Simulation summary

Task: estimate the PET-OMat-S (machine-learned potential) result for β-brass (CuZn) in Pm-3m, #221.
Answer: heat of formation -0.09 eV/atom
Experimentally, it has a formation enthalpy of -23.45 kJ/mol (β′, 298 K).

Q: What does PET-OMAD-S (machine-learned potential) give for Nb6V in R-3?
A: The heat of formation is 0.03 eV/atom.

Q: What does PBEsol give for ScPbIO6 in P312, #149?
A: The heat of formation is -1.58 eV/atom.

Task: estimate the AM05 result for Bi2RuFeO6 (bismuth ruthenium iron oxide) in R-3m, #166 (remark: doubtful: it includes the strain energy of another functional's geometry).
Answer: heat of formation -1.09 eV/atom

Task: estimate the LDA result for La2V2C3 (lanthanum vanadium carbide) in C2/m, #12 (remark: doubtful: it includes the strain energy of another functional's geometry).
Answer: heat of formation -0.29 eV/atom

Task: estimate the N12 result for the Ta-Ni compound Ta6Ni7 in R-3m, #166.
Answer: heat of formation -0.23 eV/atom

Q: What does HSE06 give for the Ag-Au-Pb compound AgAu3Pb in C2/c, #15?
A: The heat of formation is 0.00 eV/atom.

Task: estimate the GAM result for Sc2GeSe4 in Fd-3m, #227.
Answer: heat of formation -0.91 eV/atom

Task: estimate the PBEsol result for USb (uranium antimonide) in P6_3/mmc, #194 (optimized from the NiAs prototype).
Answer: heat of formation 0.10 eV/atom
In the lab, USb (Fm-3m) shows a formation enthalpy of -138.5 kJ/mol (298.15 K, direct reaction calorimetry).

Task: estimate the MACE-MPA-0 (machine-learned potential) result for the Zr-Ta-Fe compound ZrTaFe7 in Cm, #8.
Answer: heat of formation -0.13 eV/atom

Task: estimate the optB88-vdW result for the Ba-Y-Zn-Ga compound BaYZn2Ga2 in P-3m1, #164 (remark: doubtful: it includes the strain energy of another functional's geometry).
Answer: heat of formation -0.53 eV/atom

Q: What does AM05 give for the Pd-Pt-Sn compound PdPt6Sn4 in P3m1, #156 (remark: doubtful: it includes the strain energy of another functional's geometry)?
A: The heat of formation is -0.35 eV/atom.

Q: What does MS1 give for CrAs (chromium arsenide) in I4_1md, #109?
A: The heat of formation is -0.04 eV/atom.

Q: What does HSE06 give for the Y-Co-Ir-Rh compound Y2CoIr2Rh in C2/m, #12?
A: The heat of formation is -0.60 eV/atom.

Task: estimate the HSE06 result for Cs2ReCl6 in Fm-3m.
Answer: heat of formation -1.49 eV/atom

Task: estimate the MACE-MPA-0 (machine-learned potential) result for Fe2InSi (iron indium silicide) in P4/mmm, #123.
Answer: heat of formation -0.05 eV/atom

Q: What does r2SCAN+rVV10 give for the Ru-Ni-Al compound RuNi3Al4 in P4/mmm, #123?
A: The heat of formation is -0.71 eV/atom.

Task: estimate the PBEsol result for InGaSb2 in R-3m.
Answer: heat of formation 0.02 eV/atom

Task: estimate the TPSS result for Sr3TiAl2O9 in P-3m1 (remark: doubtful: it includes the strain energy of another functional's geometry).
Answer: heat of formation -2.90 eV/atom

Q: What does optB88-vdW give for AlCo in Pnma (remark: doubtful: it includes the strain energy of another functional's geometry)?
A: The heat of formation is -0.39 eV/atom.
Measurements on AlCo (B2, Pm-3m) find a formation enthalpy of -108.4 kJ/mol, or -0.5616 eV/atom.

Q: What does r2SCAN give for the Y-Lu-Bi compound YLuBi2 in P4/mmm, #123?
A: The heat of formation is -1.03 eV/atom.

Q: What does AM05 give for Ti3WCo2Ge3 in Amm2 (remark: doubtful: it includes the strain energy of another functional's geometry)?
A: The heat of formation is -0.58 eV/atom.

Task: estimate the PET-MAD-S 1.6 (machine-learned potential) result for Ta3MoSe6Te2 in Pmm2, #25 (remark: doubtful: it includes the strain energy of another functional's geometry).
Answer: heat of formation -0.75 eV/atom

Q: What does r2SCAN give for the Lu-Y-Fe compound LuY2Fe9 in R-3m, #166 (remark: doubtful: it includes the strain energy of another functional's geometry)?
A: The heat of formation is 0.05 eV/atom.

Task: estimate the r2SCAN+SOC result for the Sc-Ag-Sn compound Sc5Ag4Sn in P4/mmm, #123.
Answer: heat of formation -0.35 eV/atom

Task: estimate the MACE-MPA-0 (machine-learned potential) result for the Fe-Pt-Ag-Ga compound FePt4AgGa2 in P4/mmm, #123 (remark: not the ground state).
Answer: heat of formation -0.38 eV/atom

Task: estimate the r2SCAN result for ordered Ti2Al0.5Ga0.5C in P-6m2, #187.
Answer: heat of formation -0.85 eV/atom

Task: estimate the r2SCAN result for Na4NpO5 in I4/m.
Answer: heat of formation -2.44 eV/atom
Measurements on it find a formation enthalpy of -2300 kJ/mol, or -2.4 eV/atom (298.15 K, solution calorimetry).

Q: What does r2SCAN give for the Ta-Ti-W compound TaTiW2 in Fm-3m, #225?
A: The heat of formation is 0.01 eV/atom.

Task: estimate the LDA result for the Co-Pt compound Co2Pt7 in Fmmm, #69 (remark: doubtful: it includes the strain energy of another functional's geometry).
Answer: heat of formation -0.04 eV/atom

Q: What does RPA@PBEsol give for the Fe-Mn-Al compound FeMnAl2 in P4/mmm, #123 (remark: doubtful: it includes the strain energy of another functional's geometry)?
A: The heat of formation is -0.25 eV/atom.

Task: estimate the PET-OMat-S (machine-learned potential) result for Hf3Zr3PtSb2 in P-62m.
Answer: heat of formation -0.68 eV/atom